Computed values

Q: What does GAM give for Al4Co5 (space group I4/mmm, tetragonal) (at the lattice parameters of Fe4Co5)?
A: The total magnetic moment per atom is 0.71 μB per atom.

Q: What does SG4 give for Pt3AuPd2Cu6 (space group I4mm, tetragonal) ((100) in-plane biaxial strain of +1.5%) (remark: doubtful: the average over energy may be far from the value at the Fermi level itself, and can even change the other way)?
A: The average DOS within approximately ±0.4 eV of the Fermi level is 0.844 states/eV per atom.

Task: estimate the DFT-PBEsol result for WFeIr2 (space group P4/mmm, tetragonal) (at the lattice parameters of NbFeIr2).
Answer: elastic constant C13 217.4 GPa, elastic constant C33 526.7 GPa, elastic constant C44 239.8 GPa, maximum spin magnetic moment on a single atom 0.000 Bohr magnetons, ν (Hill average) 0.233 and polycrystalline P-wave velocity 5.512 km/s

Q: What does DFT-HSE06 give for UCu2P2O10 (space group C2/m, monoclinic)?
A: The mean atomic volume is 13.3 Å³ per atom.

Experimentally, InS (Pnnm) at ambient pressure has a volume of 23.29 Å³/atom (diffraction).
Q: What does DFT-r2SCAN give for InS (space group Fm-3m, cubic) (P = 1.5 GPa)?
A: The mean atomic volume is 21.9 Å³ per atom.

Q: What does DFT-HSE06 give for InAl3N3Sb (space group Cm, monoclinic)?
A: The formation energy is -0.63 eV/atom.

Q: What does TASK give for MgBe3Ge4P8 (space group C2) (-0.75% biaxial strain in the (001) plane)?
A: The calculated min. direct gap is 1.754 eV.

Task: estimate the MVS result for Co6SiSb (space group P4/mmm, tetragonal).
Answer: average DOS within approximately ±0.2 eV of the Fermi level 1.440 states/eV per atom, spin polarization near the Fermi level -64.09 % and maximum spin magnetic moment on a single atom 1.639 Bohr magnetons

Q: What does DFT-HSE06 give for Mg3Zn3S4Se2 (space group P3m1, trigonal)?
A: The mean atomic volume is 22.4 Å³ per atom.

Q: What does rev-vdW-DF2+U give for Na2ZnSiSe4 (space group I-4, tetragonal) (P = 2 GPa)?
A: The calculated band gap is 2.21 eV.

Task: estimate the DFT-r2SCAN result for MnFeAu4Ga2 (space group P4/mmm, tetragonal).
Answer: total magnetic moment per atom 0.95 μB per atom

Task: estimate the PET-MAD-S 1.6 (machine-learned potential) result for CsPH (space group C2/m, monoclinic).
Answer: formation energy -0.42 eV/atom

Q: What does DFT-PBEsol give for Pb2Ta2O7 (space group Fd-3m, cubic) (at the lattice parameters of Ca2Ta2O7)?
A: The polycrystalline shear modulus in the Voigt-Reuss-Hill approximation is 93.79 GPa, the E_Hill is 246.7 GPa, the elastic constant C11 is 320.5 GPa, the elastic constant C12 is 173.8 GPa and the elastic constant C44 is 110.6 GPa.

Task: estimate the DFT-HSE06 result for TaRhNi2 (space group P4/mmm, tetragonal).
Answer: calculated band gap 0.00 eV

Q: What does GFN1-xTB (tight binding) give for Ru7Co (space group Fm-3m, cubic) ((001) in-plane biaxial strain of +0.8%)?
A: The mean atomic volume is 13.7 Å³ per atom.

In experiments on N2 (Pa-3), the optical gap is 8.5 eV (film, 6 K, VUV absorption).
Q: What does DFT (LDA) give for alpha-N (space group Pa-3) (at 1 GPa) (remark: doubtful: the result may owe much to the strain of another method's geometry)?
A: The calculated min. direct gap is 6.911 eV.

Task: estimate the DFT-PBEsol result for CaYCo2Si (space group Imm2) (on the lattice of CaYCo2Ga).
Answer: bulk modulus K 75 GPa

Q: What does DFT-r2SCAN give for VNbWRu3 (space group P4mm, tetragonal) ((001) in-plane biaxial strain of +1.6%)?
A: The calculated band gap is 0.00 eV.

Q: What does DFT-HSE06 give for Ba6CdAu (space group I4/mmm, tetragonal)?
A: The average DOS within approximately ±0.2 eV of the Fermi level is 1.075 states/eV per atom.

Task: estimate the PET-MAD-S 1.6 (machine-learned potential) result for cubic Laves phase NbCo2 (-1.2% strain applied along the [111] axis).
Answer: strain energy per atom 1.721 meV per atom and stress along the uniaxial loading direction (positive for tension) -3.794 GPa

In experiments on BN (hexagonal (layered), P63/mmc), the smallest direct gap is 6.42 eV (film, 300 K, photocurrent excitation spectroscopy).
Task: estimate the rSCAN result for h-BN (-3.6% strain applied along the [1-100] axis).
Answer: calculated min. direct gap 4.208 eV

When unstrained SnTe (phase not stated) is measured, the Debye temperature is 132 K (85 to 250 K, from Mössbauer recoil-free fraction, Mössbauer effect).
Q: What does DFT-PBEsol give for SnTe (space group P6_3/mmc, hexagonal) (at the lattice parameters of PbTe)?
A: The Debye characteristic temperature from elastic data is 178.2 K.

Q: What does DFT (LDA) give for C4H6N4O4 (space group R-3, rhombohedral) (P = 6 GPa)?
A: The calculated band gap is 2.51 eV.

Q: What does DFT-PBEsol give for MnPd4Ni (space group P-1, triclinic)?
A: The total magnetic moment per atom is 0.15 μB per atom.